PBEsol+D3(BJ) run on wurtzite GaSb [P63mc], +2% biaxial strain in the (10-10) plane (remark: without LO-TO splitting) finished: highest zone-center phonon frequency = 227 cm-1; vs experiment: GaSb (F-43m): highest zone-centre phonon 226 cm⁻¹ (by Raman scattering, on a bulk sample)
DFT (PBE) run on Sn3GeSi2N8 [Pm], +1.5% biaxial strain in the (001) plane finished: calculated smallest direct gap = 1.235 eV
DFT (PBEsol) run on Ga3InN6Sc2 [Pm, monoclinic], biaxially strained by +1.5% in the (010) plane finished: volume = 10.8 Å³/atom
DFT (PBE) run on Al2N4ScY [Cmmm, orthorhombic] finished: longest distance from Al to its first shell of neighbours = 2.238 Å